Computed values

When LiBa4Ga5Se12 (space group P-421c) is calculated with revPBE, the unit-cell edge length a is 14.036 Å and the unit-cell edge length c is 6.654 Å. Experiment gives LiBa4Ga5Se12 (P-421c) a = 13.591, c = 6.515 Å (93 K, diffraction).
We ran LDA on NaCeP2Se6 (space group P21/c) and found that its formation energy from the elements is -0.7 eV/atom.